Relaxed structures from a DFT study of Pb on Ta's site in LiTaO3 (R3c)

They can include metastable forms and reference structures, such as a clean host or a free molecule. Learned potentials proposed many of the starting structures, and made any amorphous part.

A periodic cell (Li16O48PbTa15, charge -1), relaxed in HSE06:
80
Lattice="5.1374 -8.8982 0 -5.1374 -8.8982 0 -5.1374 -2.9661 -9.201" pbc="T T T"
Li -5.138 -11.853 -9.183
Li -7.687 -7.417 -9.182
Li -2.572 -7.43 -9.185
Li -0.002 -11.859 -9.147
Ta -5.138 -14.833 -8.479
Ta -7.691 -10.371 -8.485
Ta -2.586 -10.375 -8.483
Ta -5.132 -5.949 -8.483
O -4.211 -19.397 -7.595
O -1.638 -11.746 -7.598
O -4.411 -4.45 -7.594
O -4.132 -16.138 -7.516
O -1.631 -15.05 -7.519
O -6.771 -15.045 -7.52
O -4.505 -13.3 -7.524
O -6.698 -11.682 -7.514
O -4.217 -10.591 -7.522
O -1.941 -8.851 -7.525
O -7.061 -8.841 -7.526
O -4.129 -7.259 -7.519
Li -2.55 -13.375 -6.863
Li -5.137 -8.899 -6.884
Li -0.025 -8.898 -6.853
Li -2.555 -4.433 -6.859
Ta -2.58 -16.316 -6.172
Ta -5.128 -11.879 -6.173
Pb 0.002 -11.865 -6.183
Ta -2.562 -7.406 -6.171
O -3.571 -17.634 -5.219
O -3.234 -14.814 -5.212
O -1.063 -13.344 -5.187
O -6.098 -13.192 -5.207
O -3.493 -12.073 -5.214
O -5.75 -10.337 -5.217
O -0.744 -10.204 -5.184
O -3.573 -8.711 -5.21
O -6.077 -7.638 -5.211
O -0.935 -7.587 -5.208
O -3.201 -5.881 -5.223
O -3.328 -3.147 -5.179
Li -2.583 -10.363 -4.556
Li 2.589 -10.368 -4.564
Li -5.134 -5.954 -4.567
Li 0.006 -5.933 -4.543
Ta -2.537 -13.351 -3.886
Ta -5.138 -8.9 -3.886
Ta -0.017 -8.922 -3.883
Ta -2.577 -4.421 -3.882
O -1.634 -18.021 -2.924
O -1.582 -14.665 -2.872
O -4.209 -13.569 -2.928
O 0.928 -13.554 -2.923
O -1.928 -11.816 -2.922
O -4.123 -10.2 -2.921
O 1.006 -10.217 -2.919
O -1.635 -9.091 -2.875
O -4.512 -7.365 -2.927
O 0.635 -7.367 -2.927
O -1.559 -5.766 -2.924
O -1.91 -2.934 -2.875
Li 0.001 -11.867 -2.267
Li -2.562 -7.397 -2.264
Li 2.551 -7.419 -2.262
Li 0.018 -2.98 -2.263
Ta 0 -14.838 -1.577
Ta -2.568 -10.378 -1.575
Ta 2.575 -10.385 -1.575
Ta 0 -5.932 -1.615
O -0.999 -16.138 -0.618
O -0.62 -13.3 -0.617
O -3.571 -11.709 -0.645
O 1.564 -11.687 -0.611
O -0.933 -10.599 -0.61
O -3.198 -8.857 -0.618
O 1.928 -8.845 -0.648
O -1.004 -7.239 -0.63
O 1.635 -6.153 -0.63
O -3.482 -6.137 -0.646
O -0.623 -4.408 -0.63
O -0.934 -1.697 -0.614

A periodic cell (Li16O48PbTa15, charge -2, net moment 1 μB), relaxed in HSE06:
80
Lattice="5.1374 -8.8982 0 -5.1374 -8.8982 0 -5.1374 -2.9661 -9.201" pbc="T T T"
Li -5.145 -11.845 -9.193
Li -7.672 -7.421 -9.188
Li -2.577 -7.445 -9.193
Li 0.001 -11.863 -9.053
Ta -5.136 -14.837 -8.481
Ta -7.693 -10.369 -8.483
Ta -2.588 -10.384 -8.48
Ta -5.124 -5.952 -8.483
O -4.21 -19.354 -7.661
O -1.682 -11.771 -7.657
O -4.369 -4.48 -7.657
O -4.136 -16.15 -7.526
O -1.638 -15.062 -7.52
O -6.773 -15.039 -7.528
O -4.491 -13.306 -7.533
O -6.686 -11.692 -7.517
O -4.224 -10.587 -7.526
O -7.051 -8.845 -7.528
O -1.941 -8.844 -7.526
O -4.13 -7.271 -7.521
Li -2.529 -13.364 -6.86
Li -5.137 -8.902 -6.902
Li -0.029 -8.928 -6.852
Li -2.57 -4.415 -6.851
Ta -2.594 -16.31 -6.172
Ta -5.125 -11.9 -6.173
Ta -2.547 -7.4 -6.17
Pb 0.004 -11.87 -6.09
O -3.579 -17.649 -5.232
O -3.287 -14.851 -5.198
O -1.131 -13.489 -5.183
O -6.045 -13.224 -5.199
O -3.477 -12.079 -5.228
O -5.732 -10.348 -5.214
O -0.832 -10.083 -5.178
O -3.574 -8.698 -5.206
O -6.089 -7.655 -5.208
O -0.937 -7.531 -5.195
O -3.208 -5.873 -5.234
O -3.167 -3.139 -5.176
Li -2.611 -10.37 -4.559
Li -7.665 -10.347 -4.568
Li -5.117 -5.986 -4.568
Li 0.003 -5.933 -4.497
Ta -2.534 -13.368 -3.883
Ta -5.136 -8.905 -3.895
Ta -0.025 -8.921 -3.883
Ta -2.568 -4.416 -3.879
O -1.634 -18.033 -2.935
O -4.226 -13.573 -2.936
O 0.916 -13.547 -2.949
O -1.91 -11.818 -2.947
O -4.114 -10.204 -2.932
O 1.004 -10.237 -2.944
O -4.516 -7.364 -2.938
O 0.646 -7.358 -2.93
O -1.544 -5.782 -2.934
O -1.603 -14.675 -2.83
O -1.625 -9.074 -2.831
O -1.893 -2.957 -2.83
Li 0.003 -11.87 -2.263
Li -2.546 -7.379 -2.242
Li 2.531 -7.42 -2.239
Li 0.03 -3.001 -2.243
Ta 0.001 -14.847 -1.577
Ta -2.569 -10.378 -1.579
Ta 2.58 -10.387 -1.576
Ta 0.003 -5.935 -1.621
O -3.572 -11.735 -0.681
O 1.91 -8.836 -0.683
O -3.459 -6.131 -0.684
O -0.987 -16.14 -0.616
O -0.612 -13.303 -0.618
O 1.56 -11.686 -0.613
O -0.933 -10.611 -0.612
O -3.199 -8.873 -0.617
O -1.003 -7.247 -0.645
O 1.641 -6.151 -0.643
O -0.627 -4.413 -0.639
O -0.941 -1.692 -0.611

A periodic cell (Li16O48PbTa15, charge -3), relaxed in HSE06:
80
Lattice="5.1374 -8.8982 0 -5.1374 -8.8982 0 -5.1374 -2.9661 -9.201" pbc="T T T"
Li -7.665 -7.415 -9.2
Li 0.002 -11.864 -8.964
Ta -5.14 -14.832 -8.489
Ta -7.696 -10.362 -8.492
Ta -2.593 -10.384 -8.49
Ta -5.125 -5.95 -8.492
O -4.207 -19.326 -7.71
O -1.711 -11.774 -7.702
O -4.354 -4.493 -7.708
O -4.482 -13.304 -7.551
O -4.148 -16.157 -7.543
O -1.657 -15.069 -7.534
O -6.781 -15.024 -7.544
O -6.674 -11.696 -7.531
O -4.226 -10.578 -7.53
O -7.052 -8.846 -7.53
O -1.945 -8.825 -7.538
O -4.139 -7.269 -7.524
Li -2.504 -13.348 -6.865
Li -0.031 -8.955 -6.868
Li -5.141 -8.899 -6.917
Li -2.597 -4.396 -6.863
Ta -2.613 -16.293 -6.176
Ta -5.131 -11.916 -6.178
Ta -2.534 -7.389 -6.175
Pb 0.002 -11.868 -5.986
O -3.592 -17.657 -5.252
O -3.217 -5.855 -5.255
O -3.361 -14.885 -5.194
O -1.214 -13.636 -5.183
O -5.98 -13.26 -5.195
O -3.464 -12.079 -5.25
O -5.714 -10.35 -5.217
O -0.924 -9.939 -5.175
O -3.583 -8.675 -5.21
O -6.108 -7.667 -5.212
O -0.941 -7.45 -5.188
O -3 -3.129 -5.176
Li -2.648 -10.372 -4.581
Li -7.656 -10.313 -4.583
Li -5.102 -6.004 -4.58
Li -0.003 -5.931 -4.454
Ta -2.537 -13.387 -3.897
Ta -5.14 -8.9 -3.907
Ta -0.049 -8.907 -3.898
Ta -2.554 -4.402 -3.895
O 0.904 -13.53 -2.985
O -1.898 -11.814 -2.982
O 0.993 -10.246 -2.978
O -4.522 -7.354 -2.954
O -1.64 -18.034 -2.949
O -4.244 -13.568 -2.941
O -4.112 -10.2 -2.948
O 0.65 -7.343 -2.933
O -1.54 -5.787 -2.938
O -1.627 -14.677 -2.792
O -1.621 -9.05 -2.793
O -1.884 -2.967 -2.792
Li -0.001 -11.866 -2.286
Li -2.54 -7.362 -2.23
Li 2.511 -7.419 -2.23
Li 0.033 -3.013 -2.233
Ta -0.004 -14.842 -1.589
Ta -2.571 -10.374 -1.591
Ta 2.575 -10.386 -1.589
Ta 0.001 -5.933 -1.636
O -3.576 -11.746 -0.711
O 1.895 -8.824 -0.713
O -1.003 -7.246 -0.654
O -3.45 -6.12 -0.714
O 1.638 -6.141 -0.651
O -0.979 -16.129 -0.619
O -0.609 -13.296 -0.627
O 1.551 -11.68 -0.622
O -0.935 -10.615 -0.622
O -3.202 -8.882 -0.622
O -0.634 -4.411 -0.648
O -0.956 -1.684 -0.615
Li -0.016 -8.868 -0.004
Li 2.553 -4.482 -0.003

A periodic cell (Li16O48PbTa15, net moment 1 μB), relaxed in HSE06 with forces of up to 0.11 eV/Å left:
80
Lattice="5.1374 -8.8982 0 -5.1374 -8.8982 0 -5.1374 -2.9661 -9.201" pbc="T T T"
Li -5.127 -11.884 -9.178
Li -2.578 -7.435 -9.18
Ta -5.157 -14.843 -8.493
Ta -7.685 -10.368 -8.493
Ta -2.589 -10.374 -8.486
Ta -5.118 -5.942 -8.483
O -4.224 -19.324 -7.633
O -1.642 -11.76 -7.574
O -4.404 -4.423 -7.599
O -4.109 -16.1 -7.505
O -6.776 -15.054 -7.523
O -1.605 -15 -7.488
O -4.54 -13.283 -7.547
O -6.72 -11.665 -7.488
O -4.214 -10.595 -7.513
O -1.936 -8.857 -7.527
O -7.053 -8.82 -7.538
O -4.125 -7.255 -7.517
Li -2.663 -13.364 -7.058
Li -5.123 -8.901 -6.885
Li -0.018 -8.834 -6.861
Li -2.546 -4.452 -6.854
Pb 0.047 -11.793 -6.261
Ta -2.545 -16.322 -6.187
Ta -5.124 -11.884 -6.172
Ta -2.565 -7.422 -6.173
O -3.565 -17.598 -5.216
O -3.133 -14.753 -5.216
O -6.098 -13.192 -5.198
O -3.465 -12.106 -5.229
O -5.747 -10.349 -5.21
O -0.728 -10.224 -5.173
O -3.567 -8.722 -5.205
O -6.056 -7.656 -5.219
O -0.924 -7.599 -5.222
O -3.181 -5.889 -5.223
O -3.35 -3.147 -5.182
O -0.919 -13.415 -5.086
Li -2.573 -10.392 -4.58
Li 2.583 -10.368 -4.558
Li -0.017 -5.959 -4.568
Li -5.034 -6.084 -4.526
Ta -5.143 -8.926 -3.884
Ta -0.02 -8.91 -3.88
Ta -2.583 -4.425 -3.885
Ta -2.655 -13.367 -3.805
O 0.891 -13.561 -2.959
O -1.918 -11.826 -2.952
O -1.635 -18.027 -2.923
O -4.27 -13.523 -2.891
O -4.121 -10.213 -2.916
O 1.009 -10.197 -2.917
O -1.636 -9.086 -2.877
O -4.533 -7.364 -2.938
O 0.625 -7.334 -2.938
O -1.578 -5.762 -2.903
O -1.927 -2.939 -2.876
O -1.635 -14.651 -2.837
Li 0 -11.86 -2.275
Li -2.589 -7.4 -2.285
Li 2.538 -7.431 -2.255
Li -0.029 -2.946 -2.216
Ta -0.006 -14.844 -1.581
Ta -2.566 -10.375 -1.583
Ta 2.567 -10.388 -1.577
Ta -0.038 -5.955 -1.581
O -3.478 -6.138 -0.67
O -1.007 -16.142 -0.622
O -0.619 -13.306 -0.61
O -3.569 -11.71 -0.647
O 1.562 -11.687 -0.61
O -0.931 -10.608 -0.627
O -3.19 -8.859 -0.615
O 1.932 -8.848 -0.637
O -1.002 -7.27 -0.618
O 1.616 -6.158 -0.618
O -0.634 -4.416 -0.602
O -0.93 -1.707 -0.623
Li -2.565 -4.444 0.001
Li -0.006 -0.008 -0.009

A periodic cell (Li16O48PbTa15, charge +2, net moment 1 μB), relaxed in HSE06 with forces of up to 0.15 eV/Å left:
80
Lattice="5.1374 -8.8982 0 -5.1374 -8.8982 0 -5.1374 -2.9661 -9.201" pbc="T T T"
Li -2.687 -16.396 -9.132
Li -7.671 -16.172 -9.135
Li -5.121 -11.887 -9.11
Ta -5.289 -6.152 -8.684
Ta -2.621 -10.225 -8.642
Ta -5.094 -14.833 -8.458
Ta -7.708 -10.423 -8.409
O -0.465 -12.502 -8.132
O -1.597 -11.992 -7.657
O -4.105 -16.159 -7.507
O -6.744 -15.053 -7.511
O -1.635 -15.048 -7.513
O -4.456 -13.33 -7.489
O -6.623 -11.701 -7.501
O -4.082 -10.663 -7.513
O -7.049 -8.865 -7.494
O -1.927 -8.864 -7.517
O -4.139 -7.139 -7.523
O -4.155 -19.469 -7.385
Li -5.141 -17.774 -6.917
Li -5.119 -8.913 -6.844
Li -2.564 -13.498 -6.714
Li -7.379 -13.355 -6.686
Ta -2.56 -16.354 -6.16
Ta -5.048 -11.885 -6.157
Ta -2.555 -7.388 -6.18
Pb 0.1 -11.758 -5.849
O -3.19 -5.848 -5.251
O -3.589 -17.638 -5.199
O -3.167 -14.809 -5.184
O -0.993 -13.326 -5.197
O -6.033 -13.211 -5.188
O -3.428 -12.09 -5.183
O -5.682 -10.346 -5.222
O -0.869 -10.136 -5.173
O -3.571 -8.69 -5.228
O -6.061 -7.644 -5.196
O -0.936 -7.557 -5.171
O -3.163 -3.191 -5.242
Li -5.071 -14.824 -4.7
Li -7.582 -10.365 -4.613
Li -5.116 -5.967 -4.586
Li -2.659 -10.366 -4.544
Ta -5.106 -8.89 -3.899
Ta -0.051 -8.892 -3.89
Ta -2.527 -4.476 -3.855
Ta -2.556 -13.369 -3.826
O 0.979 -10.262 -2.979
O -1.606 -18.057 -2.935
O -1.553 -14.67 -2.866
O -4.202 -13.557 -2.869
O 0.963 -13.572 -2.917
O -1.932 -11.829 -2.857
O -4.088 -10.168 -2.887
O -4.508 -7.39 -2.872
O 0.721 -7.391 -2.891
O -1.543 -5.846 -2.904
O -1.914 -2.964 -2.917
O -1.604 -9.063 -2.808
Li -2.474 -16.367 -2.455
Li -5.139 -11.804 -2.472
Li -0.022 -11.897 -2.19
Li -2.62 -7.455 -2.19
Ta -0.031 -6.074 -1.693
Ta 0.028 -14.809 -1.562
Ta 2.497 -10.408 -1.641
Ta -2.522 -10.375 -1.54
O -0.947 -1.854 -0.781
Li -5.118 -8.914 -0.747
O 1.984 -8.858 -0.653
O -0.988 -16.152 -0.607
O -0.616 -13.302 -0.603
O 1.548 -11.715 -0.632
O -0.904 -10.599 -0.579
O -3.175 -8.843 -0.581
O -0.966 -7.261 -0.577
O -3.5 -6.186 -0.576
O 1.627 -6.065 -0.583
O -0.717 -4.525 -0.595
O -3.606 -11.579 -0.481

A periodic cell (Li16O48PbTa15, charge +3), relaxed in DD-RSH-CAM with forces of up to 0.11 eV/Å left:
80
Lattice="5.1374 -8.8982 0 -5.1374 -8.8982 0 -5.1374 -2.9661 -9.201" pbc="T T T"
Li -5.127 -11.852 -9.184
Ta -4.92 -5.873 -8.568
Ta -5.15 -14.807 -8.507
Ta -2.621 -10.337 -8.5
Ta -7.726 -10.27 -8.422
O -4.589 -13.233 -7.609
O -1.566 -11.659 -7.594
O -4.27 -4.405 -7.637
O -4.213 -19.294 -7.486
O -4.001 -16.022 -7.516
O -6.702 -15.115 -7.47
O -6.735 -11.601 -7.485
O -4.205 -10.581 -7.496
O -1.944 -8.845 -7.536
O -7.057 -8.727 -7.491
O -4.12 -7.221 -7.486
Li -5.179 -17.631 -7.113
Li -2.719 -13.129 -7.12
O -1.453 -14.602 -6.9
Li -5.105 -8.869 -6.872
Li -7.615 -13.382 -6.822
Pb 0.027 -11.928 -6.277
Ta -5.197 -11.858 -6.209
Ta -2.584 -7.457 -6.172
Ta -2.643 -16.427 -6.093
O -1.099 -13.836 -5.732
O -3.487 -12.201 -5.323
O -3.643 -17.704 -5.178
O -6.14 -13.176 -5.237
O -5.717 -10.377 -5.153
O -3.637 -8.72 -5.228
O -0.947 -7.872 -5.204
O -3.094 -5.931 -5.179
O -3.385 -14.934 -5.074
O -6.152 -7.71 -5.126
O -3.436 -3.181 -5.132
Li -2.886 -10.44 -4.718
O -1.046 -10.894 -4.624
Li -5.045 -6.083 -4.559
Li -0.204 -6.005 -4.627
Li 2.567 -10.433 -4.498
Ta -2.716 -13.516 -4.031
Ta -5.151 -8.906 -3.858
Ta -2.557 -4.406 -3.874
Ta 0.012 -8.839 -3.734
O -1.455 -11.811 -3.602
O -1.517 -14.526 -2.969
O 0.99 -13.606 -2.909
O -4.017 -10.238 -2.935
O 1.032 -10.182 -2.877
O -4.521 -7.374 -2.922
O -1.458 -5.717 -2.919
O -1.917 -2.917 -2.871
O -1.582 -18.057 -2.839
O -4.118 -13.482 -2.843
O -1.625 -9.034 -2.769
O 0.626 -7.374 -2.843
Li -5.117 -11.814 -2.395
Li 0.119 -11.882 -2.314
Li -2.58 -7.247 -2.312
Li 2.602 -7.404 -2.201
Ta -0.011 -14.816 -1.601
Ta 2.579 -10.384 -1.54
Ta -2.6 -10.16 -1.525
Ta -0.052 -5.868 -1.502
O -1.058 -16.088 -0.673
O -3.531 -11.698 -0.663
O -0.995 -10.646 -0.654
O -0.592 -13.294 -0.616
O 1.551 -11.683 -0.619
O 1.954 -8.85 -0.601
O -1.03 -7.174 -0.571
O -3.504 -6.154 -0.629
O 1.622 -6.128 -0.617
O -3.253 -8.8 -0.531
O -0.661 -4.381 -0.504
O -0.959 -1.738 -0.5
Li 2.475 -13.353 -0.161
Li -2.48 -13.399 -0.013
Li 5.005 -8.821 -0.013

A periodic cell (Li16O48PbTa15, charge +1), relaxed in DD-RSH-CAM with forces of up to 0.22 eV/Å left:
80
Lattice="5.1374 -8.8982 0 -5.1374 -8.8982 0 -5.1374 -2.9661 -9.201" pbc="T T T"
Li -0.07 -11.842 -9.133
Ta -5.15 -14.805 -8.505
Ta -7.721 -10.352 -8.458
Ta -2.596 -10.365 -8.481
Ta -5.127 -5.938 -8.485
O -4.532 -13.281 -7.557
O -4.088 -7.254 -7.553
O -4.384 -4.465 -7.595
O -4.218 -19.394 -7.493
O -4.099 -16.104 -7.539
O -6.729 -15.087 -7.49
O -1.6 -15.095 -7.508
O -6.709 -11.665 -7.519
O -1.596 -11.702 -7.55
O -4.208 -10.599 -7.507
O -7.07 -8.857 -7.469
O -1.923 -8.878 -7.504
Li -5.135 -17.681 -7.049
Li -2.563 -13.355 -7.043
Li -5.097 -8.905 -6.895
Li -2.532 -4.472 -6.858
Ta -2.599 -16.39 -6.201
Pb -0.001 -11.955 -6.182
Ta -5.17 -11.873 -6.197
Ta -2.589 -7.426 -6.197
O -1.077 -13.457 -5.275
O -3.654 -8.699 -5.261
O -3.671 -17.66 -5.239
O -3.294 -14.862 -5.179
O -6.132 -13.186 -5.232
O -3.526 -12.137 -5.243
O -5.734 -10.357 -5.192
O -0.972 -7.836 -5.205
O -6.142 -7.661 -5.171
O -3.132 -5.908 -5.207
O -3.385 -3.159 -5.131
Li -2.916 -10.397 -4.672
Li 2.555 -10.375 -4.562
Li -5.083 -5.971 -4.574
Li -0.109 -5.951 -4.594
O -1.074 -10.767 -4.479
Ta -2.588 -13.489 -4.065
Ta -5.163 -8.869 -3.881
Ta -2.548 -4.406 -3.869
Ta -0.006 -8.839 -3.754
O -1.565 -11.581 -3.399
O -4.031 -10.173 -2.978
O -1.608 -18.033 -2.889
O -1.56 -14.57 -2.872
O 0.986 -13.595 -2.901
O -4.115 -13.538 -2.874
O 1.049 -10.169 -2.896
O -4.534 -7.351 -2.928
O 0.667 -7.366 -2.885
O -1.473 -5.744 -2.949
O -1.903 -2.926 -2.868
O -1.593 -8.954 -2.727
Li 0.132 -11.858 -2.273
Li -5.055 -11.849 -2.305
Li -2.553 -7.271 -2.279
Li 2.601 -7.388 -2.197
Ta -0.009 -14.822 -1.577
Ta 2.597 -10.376 -1.559
Ta 0.002 -5.88 -1.574
Ta -2.602 -10.24 -1.546
O -3.554 -11.671 -0.722
O -1.025 -16.109 -0.625
O -0.611 -13.278 -0.634
O 1.55 -11.668 -0.628
O -0.968 -10.624 -0.637
O -3.25 -8.841 -0.556
O 1.965 -8.845 -0.613
O -1.029 -7.166 -0.592
O -3.508 -6.156 -0.603
O 1.63 -6.157 -0.603
O -0.619 -4.379 -0.624
O -0.928 -1.698 -0.581
Li -2.573 -13.332 -0.048
Li 2.556 -13.304 -0.023
Li 0.003 -8.864 -0.006

A periodic cell (Li16O48PbTa15, net moment 1 μB), relaxed in DD-RSH-CAM with forces of up to 0.14 eV/Å left:
80
Lattice="5.1374 -8.8982 0 -5.1374 -8.8982 0 -5.1374 -2.9661 -9.201" pbc="T T T"
Li -7.689 -16.296 -9.185
Li -7.683 -7.422 -9.178
Ta -5.123 -14.842 -8.492
Ta -7.708 -10.367 -8.482
Ta -2.599 -10.373 -8.488
Ta -5.132 -5.951 -8.483
O -4.231 -19.413 -7.594
O -1.696 -11.778 -7.626
O -4.415 -4.444 -7.567
O -4.112 -16.114 -7.518
O -6.762 -15.1 -7.545
O -1.619 -15.055 -7.518
O -4.57 -13.297 -7.514
O -6.754 -11.672 -7.468
O -4.234 -10.605 -7.532
O -1.963 -8.885 -7.489
O -7.086 -8.841 -7.52
O -4.117 -7.235 -7.507
Li -7.647 -13.448 -7.014
Li -2.629 -13.403 -6.889
Li -5.147 -8.884 -6.89
Li -0.005 -8.877 -6.864
Pb -0.09 -11.861 -6.274
Ta -2.565 -16.307 -6.174
Ta -5.143 -11.85 -6.181
Ta -2.554 -7.403 -6.171
O -3.582 -17.592 -5.213
O -3.209 -14.794 -5.227
O -1.051 -13.29 -5.157
O -6.199 -13.124 -5.205
O -3.539 -12.1 -5.209
O -5.735 -10.313 -5.222
O -0.715 -10.231 -5.175
O -3.574 -8.682 -5.197
O -6.08 -7.641 -5.207
O -0.943 -7.596 -5.196
O -3.163 -5.83 -5.247
O -3.373 -2.984 -5.078
Li -5.08 -14.852 -4.573
Li -2.578 -10.369 -4.558
Li -5.121 -5.92 -4.6
Li -2.481 -19.113 -4.513
Ta -2.546 -13.36 -3.884
Ta -5.116 -8.888 -3.883
Ta -0.014 -8.929 -3.888
Ta -2.502 -4.519 -3.796
O -1.62 -18.054 -2.94
O -1.579 -14.649 -2.87
O -4.224 -13.61 -2.935
O 0.946 -13.559 -2.949
O -1.972 -11.822 -2.915
O -4.11 -10.175 -2.915
O 1.037 -10.222 -2.945
O -1.614 -9.115 -2.871
O -4.523 -7.358 -2.919
O 0.622 -7.385 -2.899
O -1.564 -5.822 -2.876
O -1.917 -2.985 -2.842
Li -0.004 -11.872 -2.28
Li 2.563 -7.443 -2.295
Li 0.034 -2.989 -2.259
Li -2.569 -7.459 -2.218
Ta -0.008 -14.843 -1.579
Ta -2.563 -10.383 -1.577
Ta 2.584 -10.385 -1.575
Ta 0.042 -5.958 -1.578
O 1.943 -8.841 -0.672
O -1.006 -16.116 -0.61
O -0.596 -13.293 -0.631
O -3.578 -11.686 -0.629
O 1.562 -11.665 -0.601
O -0.938 -10.616 -0.612
O -3.17 -8.845 -0.628
O -0.994 -7.23 -0.589
O -3.495 -6.15 -0.642
O 1.654 -6.149 -0.611
O -0.589 -4.419 -0.614
O -0.933 -1.712 -0.615
Li -5.127 -8.9 -0.04
Li 0.001 -8.912 -0.014

A periodic cell (Li16O48PbTa15, charge -1), relaxed in DD-RSH-CAM with forces of up to 0.14 eV/Å left:
80
Lattice="5.1374 -8.8982 0 -5.1374 -8.8982 0 -5.1374 -2.9661 -9.201" pbc="T T T"
Li -5.139 -11.853 -9.191
Li -0.002 -11.859 -9.155
Li -7.687 -7.417 -9.19
Li -2.572 -7.43 -9.193
Ta -5.138 -14.833 -8.48
Ta -7.691 -10.369 -8.486
Ta -2.587 -10.375 -8.485
Ta -5.132 -5.95 -8.485
O -4.199 -19.416 -7.59
O -1.628 -11.727 -7.594
O -4.433 -4.451 -7.589
O -4.125 -16.121 -7.513
O -6.76 -15.058 -7.517
O -1.62 -15.062 -7.515
O -4.522 -13.303 -7.52
O -6.693 -11.666 -7.51
O -4.206 -10.605 -7.52
O -1.957 -8.856 -7.52
O -7.078 -8.844 -7.524
O -4.122 -7.243 -7.517
Li -2.547 -13.372 -6.869
Li -5.137 -8.899 -6.893
Li -0.023 -8.903 -6.86
Li -2.56 -4.433 -6.866
Ta -2.58 -16.316 -6.172
Ta -5.128 -11.878 -6.173
Pb 0.002 -11.864 -6.189
Ta -2.561 -7.406 -6.171
O -3.576 -17.617 -5.216
O -3.218 -14.816 -5.209
O -1.066 -13.319 -5.181
O -6.104 -13.176 -5.204
O -3.505 -12.086 -5.212
O -5.734 -10.34 -5.215
O -0.721 -10.214 -5.178
O -3.578 -8.696 -5.208
O -6.088 -7.651 -5.208
O -0.945 -7.6 -5.205
O -3.185 -5.885 -5.22
O -3.348 -3.163 -5.173
Li -7.689 -10.373 -4.574
Li -2.578 -10.363 -4.566
Li -5.137 -5.95 -4.577
Li 0.006 -5.932 -4.551
Ta -2.535 -13.349 -3.887
Ta -5.138 -8.9 -3.888
Ta -0.016 -8.924 -3.885
Ta -2.579 -4.42 -3.884
O -1.622 -18.036 -2.922
O -1.576 -14.648 -2.869
O -4.197 -13.583 -2.925
O 0.939 -13.568 -2.919
O -1.945 -11.819 -2.918
O -4.115 -10.183 -2.919
O 1.013 -10.201 -2.915
O -1.623 -9.105 -2.871
O -4.531 -7.367 -2.925
O 0.617 -7.37 -2.924
O -1.552 -5.748 -2.921
O -1.928 -2.938 -2.871
Li 0.002 -11.867 -2.274
Li -2.561 -7.397 -2.271
Li 2.551 -7.418 -2.27
Li 0.018 -2.981 -2.271
Ta 0 -14.837 -1.579
Ta -2.568 -10.378 -1.577
Ta 2.574 -10.385 -1.577
Ta 0 -5.932 -1.617
O -1.005 -16.12 -0.614
O -0.602 -13.303 -0.613
O -3.578 -11.692 -0.643
O 1.557 -11.67 -0.607
O -0.944 -10.613 -0.606
O -3.18 -8.861 -0.614
O 1.945 -8.847 -0.646
O -1.011 -7.223 -0.628
O -3.493 -6.151 -0.643
O 1.624 -6.167 -0.628
O -0.606 -4.411 -0.627
O -0.946 -1.71 -0.61

A periodic cell (Li16O48PbTa15, charge -2, net moment 1 μB), relaxed in DD-RSH-CAM with forces of up to 0.15 eV/Å left:
80
Lattice="5.1374 -8.8982 0 -5.1374 -8.8982 0 -5.1374 -2.9661 -9.201" pbc="T T T"
Li -5.146 -11.845 -9.2
Li -7.672 -7.42 -9.195
Li 0.001 -11.863 -9.06
Ta -5.136 -14.837 -8.481
Ta -7.691 -10.367 -8.485
Ta -2.59 -10.383 -8.483
Ta -5.124 -5.956 -8.486
O -4.197 -19.366 -7.664
O -1.678 -11.755 -7.66
O -4.385 -4.485 -7.66
O -4.129 -16.133 -7.523
O -6.762 -15.053 -7.524
O -1.626 -15.074 -7.514
O -4.509 -13.309 -7.529
O -6.683 -11.675 -7.511
O -4.215 -10.6 -7.524
O -7.066 -8.847 -7.525
O -1.957 -8.85 -7.52
O -4.124 -7.257 -7.519
Li -2.525 -13.36 -6.866
Li -5.137 -8.902 -6.911
Li -0.028 -8.933 -6.858
Li -2.575 -4.414 -6.857
Ta -2.594 -16.31 -6.173
Ta -5.125 -11.899 -6.173
Ta -2.547 -7.4 -6.171
Pb 0.003 -11.87 -6.102
O -3.584 -17.634 -5.229
O -3.272 -14.856 -5.194
O -1.134 -13.469 -5.174
O -6.048 -13.209 -5.195
O -3.488 -12.091 -5.225
O -5.717 -10.351 -5.21
O -0.814 -10.09 -5.17
O -3.58 -8.683 -5.203
O -6.1 -7.667 -5.205
O -0.948 -7.542 -5.191
O -3.193 -5.877 -5.231
O -3.183 -3.152 -5.168
Li -7.667 -10.351 -4.577
Li -2.607 -10.37 -4.568
Li -5.12 -5.983 -4.577
Li 0.003 -5.933 -4.505
Ta -2.534 -13.367 -3.883
Ta -5.136 -8.905 -3.898
Ta -0.025 -8.921 -3.884
Ta -2.568 -4.417 -3.879
O -1.622 -18.049 -2.933
O -4.217 -13.586 -2.933
O 0.928 -13.56 -2.945
O -1.927 -11.821 -2.943
O -4.107 -10.186 -2.931
O 1.01 -10.221 -2.94
O -4.535 -7.366 -2.936
O 0.63 -7.359 -2.926
O -1.537 -5.768 -2.932
O -1.598 -14.658 -2.825
O -1.612 -9.087 -2.827
O -1.91 -2.961 -2.825
Li 0.003 -11.87 -2.269
Li 0.028 -3.002 -2.251
Li -2.545 -7.38 -2.249
Li 2.531 -7.418 -2.246
Ta 0.001 -14.845 -1.579
Ta -2.569 -10.378 -1.581
Ta 2.579 -10.388 -1.578
Ta 0.002 -5.934 -1.623
O -3.579 -11.721 -0.682
O 1.925 -8.837 -0.684
O -3.468 -6.144 -0.684
O -0.993 -16.121 -0.613
O -0.594 -13.306 -0.613
O 1.553 -11.668 -0.609
O -0.945 -10.626 -0.607
O -3.18 -8.877 -0.613
O -1.007 -7.232 -0.644
O 1.63 -6.162 -0.642
O -0.612 -4.417 -0.638
O -0.954 -1.707 -0.608
Li 2.56 -4.48 0.001
